DFT results

r²SCAN run on tetragonal AlNi6Zr (P4/mmm, tetragonal), ε_biax = +3% in the (110) plane finished: cell volume per atom = 12.3 Å³/atom
GFN1-xTB (tight binding) run on 9R Cu finished: cell volume per atom = 14.0 Å³/atom [measured: Cu (Fm-3m): volume = 11.79 Å³/atom (293 K, diffraction)]
MACE-MPA-0 (machine-learned potential) run on hexagonal Ga5Sr (P6/mmm, hexagonal) finished: cell volume per atom = 21.9 Å³/atom
MACE-MPA-0 (machine-learned potential) run on ScNbP2 (R3m) finished: cell volume per atom = 17.1 Å³/atom
r2SCAN+D3(BJ)+SOC run on TaNbGe (Fmmm), +2% uniaxial strain along [001] finished: cell volume per atom = 16.8 Å³/atom
rMS-RPBEl run on tetragonal Ta2SbAsO10 (P-4, tetragonal) finished: cell volume per atom = 13.6 Å³/atom
HISS run on tetragonal AlCuRhPt (P4_2/mmc, tetragonal) finished: cell volume per atom = 13.2 Å³/atom
HISS run on WAl5 (R32) finished: cell volume per atom = 15.0 Å³/atom
r²SCAN run on orthorhombic Cd2MgSe3 (Cmc2_1, orthorhombic) finished: cell volume per atom = 28.0 Å³/atom
GGA-PBEsol run on rhombohedral Cd5SeTe4 (R-3m, rhombohedral) finished: cell volume per atom = 26.0 Å³/atom
r²SCAN run on tetragonal Al2PtNb (P4/mmm, tetragonal), +1.5% [001] uniaxial strain finished: cell volume per atom = 15.5 Å³/atom
PET-MAD-S 1.6 (machine-learned potential) run on Nb (Fddd), at 9 GPa finished: cell volume per atom = 17.3 Å³/atom [measured: Nb (Im-3m) at ambient pressure: volume = 18.56 Å³/atom (diffraction)]
LDA run on monoclinic BiAsTe2S (P2/m, monoclinic) finished: cell volume per atom = 27.6 Å³/atom
PET-OMat-S (machine-learned potential) run on tetragonal TaZrN (P4/nmm, tetragonal) finished: cell volume per atom = 14.6 Å³/atom
HSE run on L12 Pd3Y finished: cell volume per atom = 17.2 Å³/atom [measured: volume = 16.83 Å³/atom (diffraction)]
GGA-PBEsol run on rhombohedral Mo2O3 (R-3c, rhombohedral) finished: cell volume per atom = 10.3 Å³/atom